the scandium indium yttrium nitride Sc2In2YN5 (R3m) was studied in mBJ, where its calculated smallest direct gap equals 2.522 eV. diindium trioxide (C2/m) (+1.5% uniaxial deformation along [100]) was studied in DFT-PBEsol, where its calculated smallest direct gap equals 0.677 eV. As measured, unstrained In2O3 (cubic bixbyite, Ia-3) has an optical gap of 3.75 eV. Within GW (G0W0 from HSE06), the silver copper aluminum telluride AgCuAl2Te4 (I-4) ((100) biaxial strain, ε = +3%) is found to have a calculated smallest direct gap of 2.083 eV. Within DSH, Al4PAs2Sb (P-42m) (-1.2% uniaxial strain along [110]) is found to have a calculated smallest direct gap of 1.286 eV. Within DFT-r2SCAN, Br2ClHK4 (P2/m) ((001) biaxial strain, ε = +0.75%) is found to have a calculated smallest direct gap of 4.459 eV. beta-dimagnesium silicide (under an applied pressure of 6 GPa) was studied in DFT-HSE06, where its calculated smallest direct gap equals 2.800 eV. Experiment gives Mg2Si (antifluorite, Fm-3m) at ambient pressure a smallest direct gap of 2.27 eV (E0 transition at k = 0, tentative assignment, electroreflectance). As2LuO8Sc (I-4m2) (sheared by +4.5% between the [001] and [100] axes) was studied in DFT (LDA), where its calculated smallest direct gap equals 3.705 eV. Within vdW-DF2, the francium potassium chloride FrKCl2 (R-3m) is found to have a calculated smallest direct gap of 4.115 eV. tellurium (R-3) (under an applied pressure of 0.5 GPa) was studied in TASK, where its calculated smallest direct gap equals 1.330 eV. Measurements on Te (P3121) at ambient pressure find a band gap of 0.34 eV (300 K). Within r2SCAN+D3(BJ), Br2ClSb (P1) is found to have a calculated smallest direct gap of 3.328 eV. Within B1WC, the magnesium cadmium zinc sulfide MgCdZn2S4 (R3m) (-2.4% uniaxial deformation along [11-20]) is found to have a calculated smallest direct gap of 2.587 eV. Within DFT-r2SCAN, CdMg2S2Se (Cmc21) is found to have a calculated smallest direct gap of 2.949 eV. Within vdW-DF-C09, Bi2OS2 (P4/nmm) is found to have a calculated smallest direct gap of 0.865 eV. Measurements on it find a band gap of 0.99 eV (tetragonal layered, CeOBiS2 type, powder, diffuse reflectance). Within DFT-HSE06, AlAsGaSb (Pmc21) ((100) biaxial strain, ε = -0.5%) is found to have a calculated smallest direct gap of 0.886 eV, an energy relative to the unstrained cell of 0.560 meV/atom and a mean in-plane stress, positive in tension of -0.695 GPa. Within DFT (LDA), SiGe (P-6m2) (at 1.5 GPa) is found to have a calculated smallest direct gap of 0.516 eV. Within DFT (LDA), sulvanite-type copper tantalum telluride is found to have a calculated smallest direct gap of 1.557 eV. Al3BP4 (P-4m2) (keeping the Ga3BP4 lattice) was studied in MS0, where its calculated smallest direct gap equals 1.571 eV. Ag2AlAsS4 (P1) ((001) biaxial strain, ε = +0.8%) was studied in DFT-HSE06, where its calculated smallest direct gap equals 2.145 eV. Within HLE16, rhombohedral tungsten(IV) sulfide ((0001) biaxial strain, ε = +4.5%) is found to have a calculated smallest direct gap of 1.258 eV. Measurements on unstrained WS2 (3R, R3m) find a smallest direct gap of 2.06 eV (77 K, A exciton transition energy, exciton binding not added). O4SbSc (P2/c) was studied in DFT-HSE06, where its calculated smallest direct gap equals 4.801 eV. ordered Cd0.5Zn0.5O (P-4m2) (keeping the MgZnO2 lattice) was studied in r2SCAN+D3(BJ), where its calculated smallest direct gap equals 0.401 eV. trimagnesium dinitride (P63/mmc) (ε_biax = -2.25% in the (0001) plane, all other strains zero) was studied in HSE12, where its calculated smallest direct gap equals 3.149 eV, its energy relative to the unstrained cell equals 13.60 meV/atom and its mean in-plane stress, positive in tension equals -8.259 GPa. Experiment gives unstrained Mg3N2 (anti-bixbyite, Ia-3) a band gap of 2.8 eV. GePb5Se6 (C2/m) was studied in SOGGA11-X, where its calculated smallest direct gap equals 2.201 eV. VSbO5 (C2/c) was studied in LMBJ, where its calculated smallest direct gap equals 3.118 eV.